Relaxed structures from a DFT study of interstitial Zn in LaAlO3 (R-3c)

They can include metastable forms and reference structures, such as a clean host or a free molecule. Learned potentials proposed many of the starting structures, and made any amorphous part.

A periodic cell (Al16La16O48Zn, net moment 2 μB), relaxed in HSE06:
81
Lattice="-5.3688 3.0997 8.7405 -5.3688 -3.0997 -8.7405 0 -6.1993 8.7405" pbc="T T T"
La -5.381 -3.121 -5.451
Al -8.035 -1.572 -4.377
O -5.303 -4.584 -3.356
O -4.088 -2.158 -3.288
O -6.796 -2.394 -3.21
Al -5.382 -3.109 -2.205
La -2.229 -1.274 -1.46
O -3.926 -3.928 -1.246
La -5.349 -6.172 -1.087
O -6.631 -4.036 -1.053
La -8.044 -1.567 -1.088
O -5.549 -1.552 -1.092
Zn -4.034 -2.329 0.004
O -5.265 -7.681 1.008
O -8.128 -3.045 1.025
O -4.146 -5.265 1.107
O -2.496 -3.091 1.076
O -6.817 -0.647 1.108
O -1.416 -0.61 1.063
O -6.87 -5.541 1.191
O -9.501 -0.787 1.197
O -4.116 -0.714 1.236
La -5.834 -3.382 1.465
Al -5.368 -6.269 2.206
Al -8.127 -1.506 2.211
Al -2.672 -1.542 2.201
O -3.929 -6.917 3.187
La -2.697 -4.634 3.242
O -1.265 -2.263 3.212
O -6.605 -7.181 3.284
La -8.136 -4.675 3.339
O -9.353 -2.453 3.294
O -3.974 -2.499 3.272
O -6.72 -2.238 3.334
O -8.18 -0.036 3.338
La -5.375 -0.028 3.273
O -5.498 -4.751 3.424
O -2.758 -0.073 3.36
Al -5.366 -3.104 4.447
Al -0.02 -3.082 4.375
O -2.563 -6.105 5.319
O -7.953 -6.147 5.389
O -5.235 -1.512 5.392
La -2.671 -1.536 5.448
O -6.71 0.682 5.411
O -4.077 0.912 5.444
La -5.358 -6.217 5.496
O -9.484 -3.917 5.543
O -4.118 -3.93 5.544
O -6.792 -3.706 5.517
O -1.443 -3.682 5.453
La -8.048 -1.525 5.462
Al -2.685 -4.585 6.531
Al -5.296 -0.047 6.527
Al -8.039 -4.643 6.578
O -3.914 -0.761 7.534
O -3.913 -5.575 7.63
O -6.614 -5.362 7.584
O -1.19 -5.315 7.551
O -6.598 -0.921 7.629
O -9.266 -5.572 7.668
O -8.135 -3.166 7.748
O -2.781 -3.165 7.722
La -5.378 -3.113 7.653
O -5.302 1.487 7.718
Al -5.383 -6.176 8.738
Al -8.04 -1.576 8.74
Al -2.749 -1.594 8.708
Al -10.674 -6.158 8.769
O -5.298 -4.589 9.734
La -2.706 -4.678 9.824
La -8.041 -4.645 9.825
O -4.163 -2.185 9.799
La -5.377 0.014 9.826
O -6.816 -2.392 9.901
Al -5.385 -3.11 10.901
O -3.932 -3.833 11.929
O -6.624 -4.042 11.972
O -5.463 -1.602 12.085
Al -8.057 -4.648 13.032
La -5.293 -3.078 14.143

A periodic cell (Al16La16O48Zn, charge -1, net moment 1 μB), relaxed in HSE06 with forces of up to 0.15 eV/Å left:
81
Lattice="-5.3688 3.0997 8.7405 -5.3688 -3.0997 -8.7405 0 -6.1993 8.7405" pbc="T T T"
La -5.39 -3.126 -5.444
Al -8.031 -1.576 -4.378
O -5.332 -4.586 -3.361
O -4.071 -2.18 -3.29
O -6.792 -2.418 -3.243
Al -5.375 -3.103 -2.196
La -2.252 -1.287 -1.446
O -3.931 -4.045 -1.315
O -5.622 -1.466 -1.211
La -5.336 -6.159 -1.086
La -8.038 -1.564 -1.094
O -6.638 -4.01 -1.048
Zn -4.061 -2.363 0.033
O -5.262 -7.692 1.014
O -8.154 -3.051 1.032
O -4.137 -5.282 1.11
O -6.795 -0.681 1.109
O -1.403 -0.629 1.064
O -6.856 -5.549 1.169
O -2.411 -3.154 1.16
O -9.487 -0.781 1.182
O -4.085 -0.579 1.292
La -5.866 -3.391 1.49
Al -5.362 -6.274 2.203
Al -8.131 -1.504 2.21
Al -2.679 -1.542 2.191
O -3.931 -6.922 3.194
La -2.695 -4.627 3.229
O -1.278 -2.245 3.243
O -6.612 -7.168 3.278
La -8.13 -4.666 3.337
O -3.993 -2.478 3.265
O -9.368 -2.43 3.291
O -8.167 -0.025 3.322
La -5.364 -0.028 3.27
O -5.482 -4.754 3.427
O -6.739 -2.245 3.354
O -2.736 -0.072 3.372
Al -0.023 -3.075 4.374
Al -5.363 -3.102 4.453
O -2.571 -6.113 5.33
O -7.949 -6.154 5.399
O -5.239 -1.512 5.401
La -2.66 -1.533 5.442
O -6.706 0.694 5.414
O -4.073 0.911 5.445
La -5.36 -6.221 5.501
O -9.471 -3.911 5.532
O -4.104 -3.921 5.535
O -6.777 -3.72 5.524
O -1.428 -3.703 5.456
La -8.049 -1.522 5.459
Al -2.683 -4.585 6.531
Al -5.298 -0.041 6.528
Al -8.035 -4.641 6.583
O -3.922 -0.757 7.539
O -3.92 -5.555 7.627
O -6.627 -5.333 7.614
O -1.207 -5.325 7.563
O -6.608 -0.905 7.628
O -9.282 -5.563 7.654
O -2.777 -3.153 7.706
La -5.387 -3.116 7.662
O -5.307 1.493 7.71
O -8.118 -3.181 7.757
Al -5.371 -6.187 8.734
Al -8.045 -1.574 8.741
Al -2.751 -1.594 8.704
Al -10.677 -6.16 8.764
O -5.321 -4.579 9.731
La -2.715 -4.683 9.827
La -8.03 -4.646 9.817
O -4.153 -2.203 9.796
La -5.374 0.013 9.827
O -6.808 -2.419 9.882
Al -5.387 -3.11 10.896
O -3.938 -3.835 11.936
O -6.624 -4.027 11.98
O -5.459 -1.592 12.072
Al -8.053 -4.646 13.032
La -5.301 -3.078 14.148

A periodic cell (Al16La16O48Zn, charge -2), relaxed in HSE06:
81
Lattice="-5.3688 3.0997 8.7405 -5.3688 -3.0997 -8.7405 0 -6.1993 8.7405" pbc="T T T"
La -5.357 -3.093 -5.481
Al -5.394 -6.125 -4.4
Al -8.006 -1.599 -4.399
Al -2.701 -1.558 -4.377
O -5.466 -4.648 -3.302
O -4.151 -2.312 -3.344
O -6.841 -2.425 -3.221
Al -5.458 -3.151 -2.227
Zn -1.363 -0.78 -2.18
O -4.026 -4.007 -1.207
La -5.395 -6.207 -1.095
La -8.09 -1.566 -1.112
O -5.519 -1.548 -1.124
O -6.668 -3.94 -1.021
La -3.194 -1.85 -0.706
Al -0.013 -0.01 0.004
O -4.133 -5.464 0.995
O -1.484 -0.78 0.999
O -6.872 -0.715 0.994
O -5.376 -7.809 1.146
O -6.817 -5.522 1.137
La -5.462 -3.157 1.144
O -8.121 -3.105 1.085
O -2.735 -3.207 1.209
O -9.522 -0.798 1.208
O -4.21 -0.84 1.247
Al -5.367 -6.246 2.182
Al -8.089 -1.522 2.181
Al -2.698 -1.559 2.256
O -3.937 -6.972 3.158
La -7.993 -4.613 3.219
O -6.635 -2.243 3.223
O -1.254 -2.249 3.191
O -8.085 0.04 3.216
O -2.671 0.005 3.249
O -5.331 -4.661 3.276
La -2.696 -4.69 3.291
La -5.406 0.026 3.314
O -6.586 -7.048 3.368
O -3.928 -2.358 3.425
O -9.319 -2.309 3.368
Al -5.363 -3.096 4.396
O -2.936 -6.098 5.304
O -1.43 -3.855 5.342
O -4.115 0.814 5.346
O -6.791 -3.83 5.379
O -6.814 0.475 5.361
O -7.942 -6.221 5.488
La -5.365 -6.201 5.472
La -8.06 -1.561 5.458
O -5.362 -1.594 5.517
La -2.723 -1.577 5.484
O -4.147 -3.898 5.578
O -9.434 -3.766 5.571
Al -2.708 -4.654 6.549
Al -7.998 -4.617 6.59
Al -5.382 -0.011 6.552
O -3.944 -0.77 7.529
O -6.61 -5.341 7.58
La -5.365 -3.088 7.62
O -2.725 -3.077 7.59
O -9.299 -5.453 7.715
O -1.267 -5.149 7.73
O -7.985 -3.117 7.661
O -3.968 -5.487 7.756
O -6.662 -0.805 7.76
O -5.148 1.436 7.795
Al -2.724 -1.573 8.708
Al -5.45 -6.169 8.761
Al -8.062 -1.643 8.763
O -4.155 -2.309 9.682
La -8.098 -4.671 9.847
La -2.679 -4.695 9.789
La -5.391 0.022 9.81
O -5.413 -4.672 9.852
O -6.828 -2.418 9.908
Al -5.388 -3.109 10.847
O -3.879 -3.829 11.858
O -5.353 -1.464 11.896
O -6.605 -3.89 12.099
La -4.902 -2.826 13.815

A periodic cell (Al16La16O48Zn), relaxed in HSE06:
81
Lattice="-5.3688 3.0997 8.7405 -5.3688 -3.0997 -8.7405 0 -6.1993 8.7405" pbc="T T T"
La -5.359 -3.132 -5.456
O -5.324 -4.603 -3.313
O -4.104 -2.18 -3.349
O -6.815 -2.413 -3.209
Al -5.368 -3.092 -2.211
O -3.843 -3.821 -1.278
La -2.403 -1.336 -1.32
O -5.421 -1.49 -1.181
La -5.353 -6.149 -1.071
La -8.019 -1.566 -1.087
O -6.622 -3.986 -1.026
Zn -4.252 -2.499 0.198
O -5.217 -7.683 0.989
O -8.228 -3.063 1.039
O -2.444 -3.01 0.964
O -6.871 -5.614 1.148
O -4.133 -5.256 1.109
O -9.446 -0.769 1.138
O -6.75 -0.735 1.111
O -3.972 -0.682 1.084
O -1.354 -0.59 1.118
La -5.998 -3.474 1.59
Al -5.344 -6.292 2.201
Al -8.132 -1.494 2.212
Al -2.664 -1.53 2.178
O -3.893 -6.897 3.185
La -2.714 -4.623 3.236
O -4.014 -2.482 3.217
O -1.31 -2.274 3.235
O -6.585 -7.218 3.27
O -9.406 -2.361 3.292
O -8.129 0.002 3.298
La -5.36 -0.031 3.252
La -8.161 -4.674 3.363
O -6.777 -2.232 3.416
O -2.806 -0.07 3.355
O -5.487 -4.794 3.473
Al -0.021 -3.073 4.373
Al -2.668 1.527 4.364
Al -5.357 -3.091 4.462
O -7.915 -6.15 5.392
O -2.55 -6.151 5.384
O -1.396 -3.739 5.449
O -5.214 -1.48 5.373
La -2.666 -1.55 5.447
O -4.109 0.964 5.447
La -5.365 -6.21 5.474
O -9.446 -3.903 5.51
O -4.062 -3.906 5.495
La -8.041 -1.532 5.46
O -6.771 0.709 5.503
O -6.737 -3.708 5.58
Al -2.665 -4.598 6.522
Al -5.321 -0.02 6.531
Al -8.035 -4.642 6.584
O -3.904 -0.715 7.519
O -9.299 -5.59 7.605
O -3.933 -5.506 7.6
O -6.647 -5.371 7.636
O -1.23 -5.372 7.56
O -6.566 -0.977 7.625
O -8.172 -3.163 7.749
La -5.361 -3.128 7.651
O -2.751 -3.13 7.662
O -5.42 1.501 7.704
Al -10.683 -6.166 8.746
Al -5.357 -6.186 8.725
Al -8.025 -1.568 8.729
Al -2.762 -1.594 8.684
O -4.177 -2.235 9.74
La -8.032 -4.657 9.822
La -2.7 -4.661 9.841
O -5.312 -4.629 9.776
La -5.359 0.004 9.825
O -6.83 -2.397 9.915
Al -5.383 -3.111 10.901
O -3.913 -3.819 11.921
O -6.584 -4.023 12.026
O -5.436 -1.574 12.046
Al -8.038 -4.64 13.057
La -5.284 -3.051 14.138

A periodic cell (Al16La16O48Zn, charge +2), relaxed in DD-RSH-CAM:
81
Lattice="-5.3688 3.0997 8.7405 -5.3688 -3.0997 -8.7405 0 -6.1993 8.7405" pbc="T T T"
La -5.348 -3.093 -5.464
Al -5.356 -6.192 -4.341
O -5.455 -4.576 -3.356
O -4.064 -2.311 -3.341
O -6.751 -2.189 -3.167
Al -5.365 -3.134 -2.187
Zn -4.003 -0.775 -2.186
O -3.908 -3.953 -1.209
La -5.357 -6.186 -1.091
O -6.621 -3.893 -1.052
La -8.011 -1.548 -1.1
O -5.242 -1.621 -0.996
La -2.208 -1.799 -0.768
Al -8.018 -4.656 -0.032
O -5.455 -7.684 0.988
O -4.064 -5.409 1.022
O -8.141 -3.042 1.01
O -6.743 -0.737 1.025
La -5.336 -3.106 1.095
O -2.725 -3.098 1.098
O -1.31 -0.764 1.124
O -6.743 -5.33 1.175
O -9.395 -0.65 1.243
O -4.031 -0.7 1.223
Al -5.347 -6.199 2.105
Al -8.014 -1.519 2.183
Al -2.659 -1.549 2.262
O -3.975 -7.049 3.145
O -6.62 -2.37 3.121
O -6.696 -6.984 3.244
La -8.116 -4.586 3.166
O -1.263 -2.417 3.193
O -5.28 -4.65 3.27
La -2.669 -4.643 3.273
O -9.313 -2.356 3.326
O -3.942 -2.339 3.346
La -5.351 0.003 3.266
O -7.912 -0.051 3.375
O -2.551 -0.064 3.379
Al -5.349 -3.026 4.344
Al -8.008 1.538 4.335
Al -2.724 1.519 4.343
La -5.797 -5.948 5.136
O -8.175 -6.098 5.316
O -2.765 -6.127 5.363
O -1.385 -3.855 5.419
O -6.803 -3.812 5.353
O -5.471 -1.483 5.379
O -4.069 0.821 5.419
La -2.649 -1.563 5.459
La -8.039 -1.538 5.467
O -9.463 -3.763 5.623
O -4.098 -3.794 5.578
O -6.74 0.861 5.642
Al -5.283 -0.035 6.534
Al -8.091 -4.613 6.574
Al -2.641 -4.614 6.554
O -1.254 -5.56 7.534
O -6.634 -5.509 7.466
O -3.912 -0.886 7.485
La -5.337 -3.111 7.641
O -9.306 -5.47 7.689
O -3.942 -5.437 7.709
O -7.904 -3.165 7.728
O -2.55 -3.172 7.724
O -6.571 -0.836 7.755
O -5.198 1.449 7.792
Al -10.65 -6.168 8.765
Al -5.367 -6.186 8.773
Al -8.025 -1.622 8.764
O -5.461 -4.597 9.734
La -8.023 -4.651 9.841
La -2.658 -4.656 9.831
O -4.062 -2.293 9.782
La -5.259 -0.062 9.943
O -6.754 -2.279 9.987
Al -5.361 -3.13 10.925
O -3.979 -3.997 11.865
O -6.632 -3.911 12.083
O -5.234 -1.606 12.097
La -5.362 -3.1 14.207

A periodic cell (Al16La16O48Zn, charge +1, net moment 1 μB), relaxed in DD-RSH-CAM:
81
Lattice="-5.3688 3.0997 8.7405 -5.3688 -3.0997 -8.7405 0 -6.1993 8.7405" pbc="T T T"
La -5.35 -3.092 -5.467
Al -5.356 -6.192 -4.342
O -4.138 -2.283 -3.411
O -5.433 -4.588 -3.334
O -6.795 -2.243 -3.173
Al -5.372 -3.113 -2.195
Zn -3.831 -0.864 -2.08
O -3.894 -3.904 -1.203
La -5.356 -6.185 -1.106
La -8.012 -1.546 -1.1
O -6.603 -3.915 -1.04
O -5.35 -1.588 -1.041
La -2.087 -1.879 -0.644
Al -8.019 -4.655 -0.031
O -5.465 -7.661 0.97
O -4.1 -5.4 0.998
O -8.145 -3.029 0.99
O -6.724 -0.735 1.049
La -5.33 -3.094 1.078
O -6.77 -5.326 1.21
O -2.745 -3.16 1.184
O -4.008 -0.724 1.17
O -1.273 -0.708 1.204
O -9.371 -0.619 1.23
Al -5.351 -6.197 2.116
Al -8.014 -1.521 2.181
Al -2.67 -1.544 2.284
O -3.945 -7.055 3.09
O -6.641 -2.402 3.119
La -8.106 -4.599 3.195
O -1.289 -2.393 3.24
O -6.659 -7.003 3.276
O -5.263 -4.674 3.303
La -2.672 -4.64 3.269
O -9.331 -2.346 3.308
O -3.975 -2.317 3.336
La -5.351 0.007 3.254
O -7.907 -0.06 3.381
O -2.599 -0.049 3.368
Al -5.356 -3.036 4.344
Al -2.721 1.53 4.342
La -5.711 -6 5.213
O -8.151 -6.111 5.332
O -2.812 -6.082 5.301
O -1.369 -3.859 5.438
O -6.778 -3.825 5.374
O -5.481 -1.472 5.353
O -4.097 0.836 5.386
La -2.64 -1.562 5.451
La -8.038 -1.513 5.477
O -9.446 -3.774 5.585
O -4.076 -3.745 5.568
O -6.761 0.857 5.641
Al -2.66 -4.615 6.546
Al -5.276 -0.04 6.509
Al -8.089 -4.615 6.561
O -1.281 -5.567 7.542
O -6.674 -5.481 7.503
O -3.89 -0.883 7.451
La -5.339 -3.11 7.64
O -9.331 -5.443 7.671
O -4.016 -5.37 7.667
O -7.95 -3.158 7.712
O -2.542 -3.173 7.732
O -6.54 -0.918 7.732
O -5.134 1.468 7.764
Al -5.371 -6.185 8.747
Al -10.642 -6.143 8.766
Al -8.04 -1.643 8.767
La -8.013 -4.653 9.827
La -2.661 -4.668 9.811
O -5.442 -4.616 9.757
O -4.084 -2.28 9.759
La -5.262 -0.059 9.937
O -6.781 -2.333 9.978
Al -5.36 -3.128 10.923
O -3.952 -3.954 11.856
O -6.612 -3.925 12.095
O -5.262 -1.596 12.081
Al -8.023 -4.654 13.071
La -5.384 -3.112 14.222

A periodic cell (Al16La16O48Zn, net moment 2 μB), relaxed in DD-RSH-CAM:
81
Lattice="-5.3688 3.0997 8.7405 -5.3688 -3.0997 -8.7405 0 -6.1993 8.7405" pbc="T T T"
La -5.379 -3.119 -5.451
Al -8.033 -1.574 -4.378
O -5.312 -4.585 -3.352
O -4.082 -2.169 -3.294
O -6.791 -2.39 -3.211
Al -5.383 -3.109 -2.207
La -2.221 -1.264 -1.466
O -3.933 -3.926 -1.237
La -5.347 -6.168 -1.086
O -6.64 -4.028 -1.056
La -8.041 -1.565 -1.087
O -5.532 -1.552 -1.092
Zn -4.033 -2.33 0.004
O -5.272 -7.686 1.014
O -8.14 -3.046 1.026
O -4.14 -5.281 1.108
O -2.513 -3.091 1.078
O -6.813 -0.655 1.109
O -1.406 -0.618 1.065
O -6.865 -5.541 1.185
O -9.496 -0.783 1.196
O -4.11 -0.717 1.227
La -5.84 -3.391 1.469
Al -5.366 -6.276 2.208
Al -8.131 -1.504 2.212
Al -2.671 -1.542 2.203
O -3.933 -6.925 3.188
La -2.697 -4.631 3.241
O -1.27 -2.267 3.212
O -6.609 -7.174 3.285
La -8.139 -4.674 3.343
O -3.98 -2.487 3.278
O -9.362 -2.441 3.295
O -6.724 -2.242 3.337
O -8.171 -0.034 3.334
La -5.373 -0.029 3.271
O -5.485 -4.751 3.423
O -2.749 -0.072 3.356
Al -0.021 -3.079 4.375
Al -5.365 -3.103 4.454
O -2.575 -6.104 5.319
O -7.963 -6.149 5.391
O -5.245 -1.514 5.397
La -2.674 -1.537 5.448
O -6.706 0.685 5.406
O -4.068 0.899 5.443
La -5.359 -6.22 5.495
O -9.481 -3.913 5.542
O -4.114 -3.922 5.544
O -6.786 -3.715 5.52
O -1.439 -3.688 5.452
La -8.048 -1.524 5.466
Al -2.687 -4.577 6.53
Al -5.292 -0.048 6.526
Al -8.038 -4.642 6.58
O -3.92 -0.765 7.537
O -3.919 -5.559 7.629
O -6.617 -5.368 7.587
O -1.195 -5.314 7.557
O -6.602 -0.912 7.628
O -9.269 -5.56 7.672
O -8.126 -3.162 7.746
O -2.775 -3.16 7.717
La -5.378 -3.111 7.654
O -5.29 1.488 7.717
Al -5.383 -6.174 8.738
Al -8.039 -1.578 8.74
Al -2.755 -1.596 8.705
Al -10.669 -6.156 8.772
O -5.306 -4.593 9.736
La -2.707 -4.682 9.824
La -8.042 -4.646 9.824
O -4.16 -2.196 9.796
La -5.381 0.011 9.824
O -6.812 -2.386 9.897
Al -5.386 -3.111 10.898
O -3.936 -3.837 11.931
O -6.63 -4.034 11.968
O -5.453 -1.601 12.083
Al -8.057 -4.648 13.025
La -5.291 -3.08 14.14

A periodic cell (Al16La16O48Zn, charge -1, net moment 1 μB), relaxed in DD-RSH-CAM:
81
Lattice="-5.3688 3.0997 8.7405 -5.3688 -3.0997 -8.7405 0 -6.1993 8.7405" pbc="T T T"
La -5.385 -3.125 -5.445
Al -8.03 -1.576 -4.378
O -5.339 -4.587 -3.355
O -4.068 -2.191 -3.298
O -6.786 -2.407 -3.242
Al -5.379 -3.105 -2.203
La -2.261 -1.289 -1.437
O -3.932 -4.012 -1.293
O -5.577 -1.478 -1.196
La -5.339 -6.153 -1.081
O -6.653 -4.003 -1.06
La -8.029 -1.566 -1.088
Zn -4.097 -2.385 0.061
O -5.264 -7.7 1.021
O -8.176 -3.049 1.029
O -4.124 -5.306 1.112
O -2.44 -3.132 1.132
O -6.793 -0.685 1.11
O -1.392 -0.633 1.069
O -6.85 -5.565 1.151
O -9.479 -0.772 1.179
O -4.071 -0.609 1.254
La -5.897 -3.412 1.513
Al -5.358 -6.284 2.204
Al -8.137 -1.501 2.212
Al -2.674 -1.539 2.195
O -3.934 -6.934 3.194
La -2.703 -4.622 3.228
O -1.286 -2.254 3.241
O -6.612 -7.167 3.278
La -8.133 -4.662 3.342
O -3.996 -2.464 3.275
O -9.384 -2.407 3.291
O -8.158 -0.02 3.316
La -5.367 -0.036 3.263
O -5.463 -4.762 3.436
O -6.752 -2.242 3.372
O -2.734 -0.067 3.361
Al -0.024 -3.071 4.374
Al -5.362 -3.101 4.462
O -2.577 -6.115 5.333
O -7.95 -6.159 5.407
O -5.246 -1.513 5.406
La -2.662 -1.535 5.442
O -6.703 0.701 5.415
O -4.065 0.898 5.444
La -5.359 -6.219 5.495
O -9.465 -3.897 5.534
O -4.096 -3.909 5.534
O -6.765 -3.728 5.536
O -1.422 -3.71 5.453
La -8.044 -1.517 5.46
Al -2.682 -4.579 6.528
Al -5.295 -0.041 6.526
Al -8.032 -4.64 6.586
O -3.929 -0.764 7.539
O -3.925 -5.538 7.624
O -6.631 -5.347 7.617
O -1.21 -5.328 7.565
O -6.609 -0.902 7.626
O -9.282 -5.553 7.657
La -5.386 -3.116 7.661
O -2.772 -3.147 7.696
O -5.306 1.497 7.705
O -8.11 -3.174 7.752
Al -5.372 -6.181 8.733
Al -8.041 -1.578 8.741
Al -2.757 -1.597 8.698
Al -10.671 -6.158 8.765
O -5.324 -4.589 9.74
La -2.711 -4.677 9.828
La -8.031 -4.645 9.817
O -4.154 -2.216 9.785
La -5.374 0.013 9.824
O -6.802 -2.406 9.882
Al -5.386 -3.111 10.894
O -3.94 -3.845 11.932
O -6.628 -4.019 11.977
O -5.456 -1.585 12.063
Al -8.051 -4.646 13.027
La -5.282 -3.07 14.136

A periodic cell (Al16La16O48Zn, charge -2), relaxed in DD-RSH-CAM with forces of up to 0.14 eV/Å left:
81
Lattice="-5.3688 3.0997 8.7405 -5.3688 -3.0997 -8.7405 0 -6.1993 8.7405" pbc="T T T"
La -5.357 -3.095 -5.481
Al -5.395 -6.119 -4.401
Al -8 -1.603 -4.401
Al -2.705 -1.56 -4.383
O -5.474 -4.649 -3.3
O -4.149 -2.323 -3.347
O -6.833 -2.424 -3.228
Al -5.462 -3.155 -2.23
Zn -1.362 -0.779 -2.181
O -4.031 -4.013 -1.205
La -5.397 -6.21 -1.097
La -8.092 -1.561 -1.115
O -5.52 -1.543 -1.13
O -6.68 -3.932 -1.029
La -3.204 -1.854 -0.695
Al -0.009 -0.008 0.009
O -4.122 -5.481 0.998
O -1.475 -0.787 1.01
O -6.869 -0.72 0.997
O -5.383 -7.811 1.147
O -6.808 -5.52 1.128
O -8.13 -3.104 1.084
La -5.471 -3.161 1.151
O -2.737 -3.211 1.215
O -9.516 -0.795 1.201
O -4.205 -0.829 1.248
Al -5.364 -6.25 2.182
Al -8.092 -1.518 2.181
Al -2.697 -1.559 2.263
O -3.942 -6.976 3.164
La -7.984 -4.609 3.212
O -1.262 -2.252 3.198
O -6.644 -2.244 3.232
O -8.078 0.042 3.216
O -2.66 0.004 3.25
O -5.321 -4.662 3.277
La -2.69 -4.689 3.295
La -5.405 0.032 3.313
O -6.588 -7.044 3.365
O -9.329 -2.293 3.366
O -3.935 -2.346 3.427
Al -5.361 -3.095 4.399
O -2.926 -6.108 5.318
O -1.425 -3.858 5.344
O -4.102 0.798 5.348
O -6.78 -3.836 5.386
O -6.806 0.495 5.367
O -7.94 -6.226 5.493
La -5.364 -6.205 5.476
La -8.059 -1.557 5.459
O -5.37 -1.595 5.52
La -2.722 -1.579 5.484
O -4.14 -3.896 5.573
O -9.428 -3.76 5.569
Al -2.711 -4.647 6.548
Al -7.994 -4.614 6.593
Al -5.379 -0.017 6.552
O -3.951 -0.773 7.534
O -6.619 -5.343 7.588
La -5.365 -3.09 7.621
O -2.717 -3.076 7.587
O -9.302 -5.441 7.717
O -1.275 -5.169 7.726
O -7.977 -3.116 7.659
O -3.981 -5.472 7.755
O -6.666 -0.804 7.758
O -5.159 1.446 7.782
Al -2.726 -1.573 8.704
Al -5.455 -6.165 8.763
Al -8.061 -1.649 8.763
O -4.15 -2.32 9.679
La -8.097 -4.672 9.847
La -2.682 -4.7 9.788
La -5.397 0.022 9.807
O -5.424 -4.671 9.851
O -6.821 -2.415 9.9
Al -5.389 -3.109 10.84
O -3.883 -3.84 11.857
O -5.35 -1.46 11.891
O -6.615 -3.882 12.088
La -4.893 -2.823 13.804

A periodic cell (Al16La16O48Zn), relaxed in DD-RSH-CAM with forces of up to 0.11 eV/Å left:
81
Lattice="-5.3688 3.0997 8.7405 -5.3688 -3.0997 -8.7405 0 -6.1993 8.7405" pbc="T T T"
La -5.36 -3.131 -5.458
O -5.333 -4.602 -3.312
O -4.094 -2.191 -3.345
O -6.804 -2.402 -3.213
Al -5.369 -3.093 -2.216
O -3.865 -3.834 -1.259
La -2.389 -1.323 -1.33
O -5.404 -1.5 -1.169
La -5.354 -6.147 -1.07
La -8.021 -1.568 -1.082
O -6.636 -3.977 -1.033
Zn -4.242 -2.492 0.186
O -5.225 -7.692 1
O -8.231 -3.066 1.042
O -2.468 -3.017 0.972
O -6.862 -5.614 1.139
O -4.125 -5.275 1.11
O -9.443 -0.764 1.138
O -6.753 -0.736 1.11
O -3.975 -0.697 1.078
O -1.352 -0.602 1.107
La -5.999 -3.475 1.591
Al -5.343 -6.299 2.203
Al -8.137 -1.492 2.213
Al -2.661 -1.528 2.178
O -3.903 -6.91 3.19
La -2.718 -4.624 3.236
O -4.016 -2.469 3.228
O -1.315 -2.276 3.234
O -6.592 -7.206 3.273
O -9.413 -2.348 3.293
O -2.796 -0.065 3.344
O -8.124 0.003 3.296
La -5.364 -0.033 3.254
La -8.165 -4.679 3.367
O -6.781 -2.235 3.419
O -5.473 -4.793 3.47
Al -0.023 -3.067 4.372
Al -2.667 1.524 4.364
Al -5.357 -3.09 4.468
O -7.926 -6.157 5.403
O -2.557 -6.151 5.386
O -1.394 -3.743 5.444
O -5.227 -1.486 5.383
La -2.667 -1.548 5.447
O -4.097 0.943 5.444
La -5.364 -6.21 5.474
O -9.443 -3.893 5.512
O -4.059 -3.898 5.496
La -8.04 -1.528 5.462
O -6.761 0.718 5.495
O -6.732 -3.72 5.579
Al -2.666 -4.592 6.52
Al -5.319 -0.021 6.53
Al -8.031 -4.641 6.587
O -3.917 -0.725 7.526
O -9.298 -5.573 7.615
O -3.932 -5.497 7.603
O -6.646 -5.381 7.635
O -1.231 -5.373 7.559
O -6.577 -0.959 7.624
O -8.155 -3.159 7.745
La -5.364 -3.127 7.651
O -2.748 -3.124 7.654
O -5.407 1.508 7.694
Al -10.678 -6.163 8.748
Al -5.355 -6.184 8.724
Al -8.022 -1.572 8.729
Al -2.767 -1.596 8.681
O -4.172 -2.248 9.739
La -8.032 -4.656 9.823
La -2.7 -4.657 9.843
O -5.315 -4.635 9.78
La -5.36 0.006 9.824
O -6.818 -2.39 9.906
Al -5.384 -3.113 10.898
O -3.924 -3.83 11.926
O -6.595 -4.01 12.019
O -5.432 -1.568 12.04
Al -8.038 -4.641 13.053
La -5.272 -3.046 14.132
